Calculated properties

Within r2SCAN+rVV10, PdScAlTe₅ (#129) is found to have an atomic volume of 26.3 Å³/atom.
Within r2SCAN meta-GGA, LaI2 (I4/mmm) is found to have an atomic volume of 38.3 Å³/atom. In experiments on it, the volume is 35.81 Å³/atom (diffraction).
TiIn₂Sn (#189) was studied in r2SCAN meta-GGA, where its calculated E_gap equals 0.00 eV.
Co₅Si₃ (#193) (double counting: fixed, bands: pbesol, kelvin: 600) was studied in PBEsol+DMFT at 600 K with a fixed double counting, paramagnetic, where its DMFT bandgap Eg in the PM phase equals 0.0 eV, its DMFT mass enhancement equals 1.65, its Sommerfeld constant per formula unit calculated within DMFT equals 46.4 mJ/(mol K²), its maximum persistent local magnetic moment along one axis in the paramagnetic state (DMFT) equals 0.37 μ_B and its largest unscreened (instantaneous) local moment along one axis within DMFT equals 1.41 μ_B.
Within r2SCAN+rVV10, VTe2 (P-1) is found to have an E_f of -0.38 eV atom⁻¹.
Rb₈Sr₆Lu₆SnTe₇O₄₂ (#148) was studied in r2SCAN meta-GGA, where its calculated E_gap equals 2.67 eV.
Nb₈Si (#148) was studied in r2SCAN meta-GGA, where its magnetic moment equals 0.00 μB per atom.
Ti₇B₁₀C₂ (#166) was studied in r2SCAN meta-GGA, where its atomic volume equals 8.9 Å³/atom.
Within derived from HSE06 under pressure (with r2SCAN's cells and pressures), CaCuAs (#129) is found to have a decrease in the difference between the HSE06 minimum direct and fundamental gaps for a 1% volume expansion of 2 meV.
WMo₂N (#11) was studied in r2SCAN meta-GGA, where its atomic volume equals 12.9 Å³/atom.
Within r2SCAN meta-GGA, MnNiP (#189) is found to have a shear modulus of elasticity of 85 GPa and an E-modulus of 214 GPa.
Within r2SCAN meta-GGA, Mg₃MoN₄ (#42) is found to have an E_f of -0.87 eV atom⁻¹.
Within r2SCAN meta-GGA, Cs₂EuO₂ (#2) is found to have a ρ_calc of 3.26 g cm⁻³, a decomposition energy ΔEd (compound minus competing phases) of 48 meV/atom, an E_coh of 3.78 eV atom⁻¹ and a DOS at EF of 0.73 per eV per atom.
Within r2SCAN meta-GGA, BaTi₅GaN₂ (#123) is found to have an E_f of -0.82 eV atom⁻¹.
W3In (P4/nmm) was studied in r2SCAN meta-GGA, where its E_f equals 0.24 eV atom⁻¹.
SrCdAlF₇ (#62) was studied in r2SCAN meta-GGA, where its ρ_calc equals 4.80 g cm⁻³, its decomposition energy ΔEd (compound minus competing phases) equals 28 meV/atom and its E_coh equals 4.82 eV atom⁻¹.
Within r2SCAN meta-GGA, CuZn₂O₃ (#10) (remark: the magnetic order is undecided) is found to have a maximum local magnetic moment of 0.63 μ_B, a μ0M of 0.00 T and a ferromagnetic stabilization energy relative to the lowest competing magnetic order of 0.0 meV per magnetic atom.
YRhH₆ (#166) was studied in r2SCAN meta-GGA, where its ρ_calc equals 4.90 g cm⁻³ and its E_coh equals 3.35 eV atom⁻¹.
Within r2SCAN+U, Fr2BiCu3F11 (Pm) is found to have an E_f of -2.31 eV atom⁻¹.
Ti₂NbAl (#225) was studied in r2SCAN meta-GGA (remark: the magnetic order is undecided), where its maximum local magnetic moment equals 0.17 μ_B, its μ0M equals 0.00 T, its absolute value of the spin polarization at EF equals 0.00 % and its ferromagnetic stabilization energy relative to the lowest competing magnetic order equals 0.0 meV per magnetic atom.
Within r2SCAN meta-GGA, Ba₃V₂O₇ (#139) is found to have a ρ_calc of 6.29 g cm⁻³, a decomposition energy ΔEd (compound minus competing phases) of 56 meV/atom, an E_coh of 5.90 eV atom⁻¹ and a DOS at EF of 0.23 per eV per atom.
Within r2SCAN+U, YPtCrO5 (P212121) is found to have an E_f of -2.29 eV atom⁻¹.
Within r2SCAN meta-GGA, AgInCr₄S₈ thiospinel is found to have an E_f of -0.95 eV atom⁻¹.
KGe₂N₃ (#36) was studied in r2SCAN meta-GGA, where its ρ_calc equals 4.80 g cm⁻³, its decomposition energy ΔEd (compound minus competing phases) equals -69 meV/atom and its E_coh equals 4.09 eV atom⁻¹.
Within r2SCAN meta-GGA, K3Ti2NH3OF15 (P1) is found to have an E_f of -2.71 eV atom⁻¹.
Ag₂ZnRuO₄ (#15) was studied in r2SCAN meta-GGA, where its magnetic moment equals 0.00 μB per atom.
ZrTi₂Si (#139) was studied in r2SCAN meta-GGA, where its E_f equals -0.51 eV atom⁻¹.
Mn₂GaB₂ (#65) was studied in r2SCAN meta-GGA, where its maximum local magnetic moment equals 2.81 μ_B, its μ0M equals 0.00 T, its absolute value of the spin polarization at EF equals 0.00 % and its ferromagnetic stabilization energy relative to the lowest competing magnetic order equals -122.8 meV per magnetic atom.
Hf₂WO₇ (#14) was studied in r2SCAN+rVV10, where its E_f equals -3.23 eV atom⁻¹.
Within r2SCAN meta-GGA, YPt (#221) is found to have an atomic volume of 21.1 Å³/atom.
YNiNbO₅ (#7) was studied in r2SCAN+U, where its E_f equals -2.92 eV atom⁻¹.
Within r2SCAN+rVV10, NaAl(CO₃)₂·10H₂O (#2) is found to have an atomic volume of 7.8 Å³/atom.